Computed values

According to HSEsol, NbCsI$_{4}$Cl$_{2}$ (space group Cm) has an average volume per atom of 43.7 Å^3/atom.
According to HSEsol, Rb2TiTeSe2 (space group Cmcm) has a theoretical energy gap of 1.47 eV.
According to r²SCAN, Ni$_{12}$Fe$_{5}$La$_{2}$ (space group R$\bar{3}$m) has a net magnetic moment μ of 1.06 μB per atom.
According to HSE06, Ho(OH)3 (space group R3) (remark: 4f levels left out) has a theoretical minimum direct band gap of 5.81 eV.
According to HSE06, In$_{4}$SbAs$_{3}$ (space group I$\bar{4}$2m) has a theoretical energy gap of 0.32 eV.
At the r²SCAN level, UMgSr$_{2}$O$_{6}$ (space group I4/m) shows a ΔH$_{f}$ of -3.30 eV atom⁻¹.
According to PBE, TiCs$_{2}$O$_{3}$ (space group Cmcm) has a ρ of 4.14 g cm⁻³, an energy relative to the most stable decomposition products of 8 meV per atom and a crystal binding energy relative to isolated atoms of 5.08 eV atom⁻¹.
According to r²SCAN, Mo$_{13}$Ba$_{4}$O$_{14}$N$_{7}$ (space group P4/mmm) has a G of 128 GPa and an elastic modulus of 323 GPa.
According to r²SCAN, Pt$_{2}$LaB$_{2}$C(112) (space group I4/mmm) has a surface energy of 1.10 J m⁻².
At the r²SCAN+rVV10 level, SnSrI$_{4}$ (space group C2/m) shows an exfoliation energy (E$_{exf}$) of 10.3 meV Å⁻².
According to r²SCAN+rVV10, Mo$_{2}$Cu$_{3}$Cl$_{9}$ (space group Cm) has a ρ of 3.91 g cm⁻³, an energy relative to the most stable decomposition products of 40 meV per atom and a crystal binding energy relative to isolated atoms of 3.54 eV atom⁻¹.
At the PBEsol level, Hf$_{3}$LaN$_{5}$ (space group Cm) shows a ρ of 9.79 g cm⁻³.
According to HSE06, TaScSr$_{2}$O$_{6}$ (space group C2/m) has a net magnetic moment μ of 0.00 μB per atom.
At the r²SCAN level, MnLaN$_{2}$ (space group Pmmn) shows a net magnetic moment μ of 0.00 μB per atom.
At the a study of an altermagnet's splitting in HSE06 (with r²SCAN+U's k-mesh correction) level, FeSbO$_{4}$ (space group I4$_{1}$md) (remark: from a coarse k-mesh) shows a mean AM spin splitting at the HSE06 level of 0.160 eV.
At the r²SCAN level, Sc$_{3}$O$_{7}$As (space group R3m) shows a ΔH$_{f}$ of -3.04 eV atom⁻¹.
According to PBE, FeLi$_{3}$P$_{2}$ (space group Pn$\bar{3}$m) has a ρ of 2.60 g cm⁻³, an energy relative to the most stable decomposition products of 231 meV per atom and a crystal binding energy relative to isolated atoms of 3.24 eV atom⁻¹.
According to r²SCAN, Co$_{3}$FeVB$_{5}$ (space group P2$_{1}$/m) has an average volume per atom of 8.0 Å^3/atom.
At the r²SCANh level, Ti$_{2}$HfO$_{6}$ (space group P$\bar{3}$) shows a net magnetic moment μ of 0.00 μB per atom.
At the DD-r²SCANH with spin-orbit coupling level, Re$_{4}$LiNa$_{3}$O$_{16}$ (space group P$\bar{1}$) shows an offset of the lowest direct gap above the band gap computed with DD-r²SCANH of 0.09 eV.
Experiment gives CuAgSe (Pmmn) a volume of 17.57 Å³/atom (diffraction). At the r²SCAN+rVV10 level, CuAgSe (space group Cmcm) shows an average volume per atom of 18.8 Å^3/atom.
According to PBEsol, SnIn$_{2}$Co$_{3}$ (space group P6/mmm) has a ρ of 8.76 g cm⁻³ and a DOS at E$_{F}$ of 1.75 per eV per atom.
According to r²SCAN, Li2ZrSiO5 (space group P-1) has an average volume per atom of 11.5 Å^3/atom.
At the r²SCAN level, VInCu$_{2}$Ba$_{4}$O$_{10}$ (space group Fmm2) shows a maximum altermagnetic splitting ΔE$_{max}$ of 0.14 eV, an average AM spin splitting of 0.022 eV and an energy of the lowest non-altermagnetic order relative to the lowest altermagnetic order of 14.1 meV per magnetic atom.
At the r²SCAN with independent particles and HSE06's gap, where absorption reaches 1 per μm level, CuNaS (space group P6$_{3}$/mmc) (gap: HSE06, wavelength: 589, thickness: 500) shows a photon energy at which the absorption coefficient reaches 1 μm⁻¹ of 1.52 eV.
According to r²SCANh, SiH2S3 (space group Cmc21) has a net magnetic moment μ of 0.00 μB per atom.
At the r²SCAN level, Ta$_{2}$Hf$_{3}$Si$_{3}$N (space group P6$_{3}$/mcm) shows a net magnetic moment μ of 0.00 μB per atom.
At the BEEF-vdW against the same mixture level, NdH(BH₄)₂ (space group Cm) (compare: mixture) shows a formation energy from competing phases (BEEF-vdW) of 33 meV per atom.
At the r²SCAN+U+rVV10 fit to orders, Monte Carlo level, Fe$_{2}$Rb$_{3}$Br$_{2}$Cl$_{7}$ (space group C2/m) (transition: Néel) shows a Néel point from a spin-model fit to magnetic orders of 157 K.
At the r²SCAN+rVV10 level, MoSBr (space group P$\bar{1}$) shows an average volume per atom of 21.1 Å^3/atom.
At the HSE06 level, CaCsSb (space group P4/nmm) shows a theoretical minimum direct band gap of 2.40 eV.
At the r²SCAN+U level, ZnCr2O7 (space group I-4) shows a net magnetic moment μ of 0.00 μB per atom.